DFT results

1. Li3AgCl3Br (I4mm), +2% uniaxial strain along [110], other dimensions held: PBE+D3 computed direct gap Eg,dir 3.430 eV
2. SnSi3C2Ge2 (Pmm2), +1.2% biaxial strain in the (100) plane: PET-MAD-S 1.6 (machine-learned potential) (remark: doubtful: it relaxed to a cell whose proportions differ from the given one's by over 8%) volume 17 A^3/atom
3. silver bismuth selenide (P3m1): vdW-DF-C09 computed energy gap 1.0 eV; vs experiment: AgBiSe2 (P-3m1): band gap 0.6 eV (at an unstated temperature)
4. hafnium zirconium titanium oxide (HfZrTiO6) (Imm2): DFT (PBE) (remark: doubtful) electron effective mass 1.75 mₑ
5. CrWCN (R3m): DFT (PBE) formation enthalpy -0.1 eV per atom
6. intermetallic Co3Fe (C2/m): EAM (force field) bulk modulus K 164 GPa
7. indium copper oxide (In3Cu5O4) (Cm): HSE06+D3(BJ)-ATM computed energy gap 0.0 eV
8. TaNbN2 (P-6m2), -1.5% biaxial strain in the (0001) plane: DFT (PBE) DOS within ~0.2 eV of EF 0.185 states/eV per atom, average band velocity magnitude at EF 4.184 10⁵ m/s, E_strain 11.63 meV/atom, average of the two in-plane principal stresses (tension taken as positive) -11.85 GPa
9. hafnium molybdenum lead sulfide (HfMoPb2S4) (P-6m2), +3% uniaxial strain along [1-100]: rev-vdW-DF2 DOS within ~0.2 eV of EF 0.580 states/eV per atom, E_strain 6.655 meV/atom, uniaxial tensile stress (negative in compression) 2.985 GPa
10. niobium rhenium sulfide (NbReS4) (P-3m1): BLYP (remark: doubtful: it includes the strain energy of another functional's geometry) formation enthalpy -0.6 eV per atom
11. intermetallic V3PdCu3Mg (P4mm), +2.4% biaxial strain in the (001) plane: DFT (PBEsol) E_strain 4.853 meV/atom, average of the two in-plane principal stresses (tension taken as positive) 2.328 GPa
12. Mo4SSe7 (Cm), -1.6% uniaxial strain along [010]: GFN1-xTB (tight binding) (remark: doubtful: it relaxed to a cell whose proportions differ from the given one's by over 8%) electron effective mass 0.95 mₑ
13. Ga8PAs6Sb (Pmm2), -1% biaxial strain in the (001) plane: DFT (PBEsol) reciprocal of the direction-averaged inverse hole effective mass 0.067 mₑ, E_strain 1.779 meV/atom, average of the two in-plane principal stresses (tension taken as positive) -1.158 GPa
14. 3R-MoS2 (R3m), at 2 GPa: MACE-MPA-0+D3(BJ) (machine-learned potential) volume 17 A^3/atom; vs experiment: MoS2 (R3m) at ambient pressure: volume 17.68 Å³/atom (diffraction)
15. Cd4Se2STe (Pmm2), +1.5% uniaxial strain along [100]: DFT (r2SCAN) electron effective mass 0.10 mₑ
16. Li2GaAl3 (Pmmm): PBE+D3(BJ) formation enthalpy 0.1 eV per atom